DFT results

Q: What does PET-OMat-S+D3(BJ) (machine-learned potential) give for Sn2PtS4Se2 in C2/m (-1% biaxial strain in the (100) plane)?
A: The atomic volume is 21.9 A^3/atom.

Q: What does HSE06 give for Mn$_3$Ir$_3$CrV in No. 187?
A: The atomic volume is 12.2 A^3/atom.

Task: estimate the r2SCAN result for InNb$_3$ in No. 123.
Answer: atomic volume 18.9 A^3/atom
Measurements on InNb3 (Pm-3n) find a volume of 18.64 Å³/atom (diffraction).

Task: estimate the r2SCAN+D3(BJ) result for VNO$_2$F$_6$ in No. 65 (under an applied pressure of 3 GPa) (remark: doubtful).
Answer: atomic volume 11.1 A^3/atom

Q: What does LDA give for BiMgTlBr$_6$ in No. 149?
A: The atomic volume is 32.2 A^3/atom.

Q: What does LDA give for ordered Ta$_{0.5}$Nb$_{0.5}$C in No. 187?
A: The atomic volume is 12.7 A^3/atom.

Task: estimate the PBEsol+D3(BJ) result for Mg5ZnO6 in P-4m2 (at 6 GPa).
Answer: atomic volume 13.8 A^3/atom

Task: estimate the r2SCAN result for AlGaZr in No. 129.
Answer: atomic volume 17.8 A^3/atom

Task: estimate the vdW-DF2 result for alpha-GaAgO$_2$.
Answer: atomic volume 13.5 A^3/atom
Experimentally, GaAgO2 (Pna21) has a volume of 13.59 Å³/atom (293 K, diffraction).

Task: estimate the HSE06 result for InGa2AlSb2As2 in Cm.
Answer: atomic volume 27.3 A^3/atom

Task: estimate the PBEsol result for PdAg in Pm-3m.
Answer: atomic volume 15.6 A^3/atom

Task: estimate the r2SCAN result for La6AsP3Se2 in C2 (+0.8% biaxial strain in the (100) plane).
Answer: atomic volume 28.6 A^3/atom

Q: What does SevenNet-0+D3(BJ) (machine-learned potential) give for GaAuTe$_2$ in No. 1?
A: The atomic volume is 27.1 A^3/atom.

Q: What does PET-OMat-S (machine-learned potential) give for ordered CdS$_{0.25}$Se$_{0.75}$ in No. 166?
A: The atomic volume is 23.0 A^3/atom.

Q: What does r2SCAN give for AgBS$_2$ in No. 15?
A: The atomic volume is 19.8 A^3/atom.

Q: What does HSE06 give for ordered CdSe$_{0.5}$S$_{0.5}$ in No. 156?
A: The atomic volume is 27.2 A^3/atom.